| Compound | Symmetry | Case | measured | Functional | Remark | Result |
|---|---|---|---|---|---|---|
| Ru2Si | P-62m | on the lattice of Pd2Si | - | DFT-HSE06 | - | electronic density of states near the Fermi level (within about 0.2 eV) 0.467 states/eV per atom; spin polarization P close to the Fermi level -21.25 %; largest single-site spin moment (m$_{max}$) 0.972 μ_B |
| In$_{5}$PAs$_{4}$ | I$\bar{4}$m2, No. 119 | ε$_{biax}$ = +2.4% in the (001) plane | - | DFT-r2SCAN | - | total energy per atom referenced to zero strain 7.732 meV atom⁻¹; average in-plane normal stress (+ tensile, − compressive) 1.787 GPa |
| rocksalt lead selenide | - | pressurized to 6 GPa | PbSe (rocksalt, Fm-3m) at ambient pressure: band gap 0.26 eV (direct) | DFT-HSE06 | - | calculated E$_{g}$ 0.38 eV |
| Ta$_{2}$WVC$_{2}$ | Pm, No. 6 | - | - | DFT-r2SCAN | - | electron-phonon coupling parameter 0.346; mean free path l$_{e}$ of conduction electrons at 300 K 7.554 nm |
| Zr4Se3S5 | Cm | - | - | r²SCAN+D3(BJ) | - | effective mass of electrons 0.61 m₀ |
| Y$_{2}$LiSn | P4/mmm, No. 123 | - | - | DFT-HSE06 | without LO-TO splitting | ω$_{max}$(Γ) 345 cm-1 |
| K2NiCl4 | P4/mmm | - | - | MS-B86bl | - | volume 32.0 Å3/atom |
| Au$_{2}$InGaO$_{4}$ | P$\bar{6}$m2, No. 187 | - | - | DFT-r2SCAN | - | formation energy from the elements -1.20 eV atom⁻¹ |
| BaPt3 | R-3m | - | - | DFT-PBEsol | - | incompressibility 87 GPa |
| CsCu$_{3}$Se$_{2}$ | P$\bar{3}$m1, No. 164 | - | - | DFT-r2SCAN | - | mass density 4.490 g/cm3; mean NN distance 2.513 Å; length of lattice vector a 5.322 Å; average of the 3 shortest interatomic distances from the Se site 2.290 Å |
| indium monosulfide | Pnnm, No. 58 | ε$_{biax}$ = -4.5% in the (010) plane | unstrained InS (orthorhombic, Pnnm): smallest direct gap 2.58 eV (single crystal, 10 K, optical absorption) | DFT-HSE06 | doubtful: the result may owe much to the strain of another method's geometry | calculated minimum direct energy gap 2.262 eV |
| Nb$_{2}$Ru | I4/mcm, No. 140 | - | - | HISS | - | minimum optical phonon frequency ω$_{min}$ at the Γ point (imaginary modes negative) -60.23 cm-1 |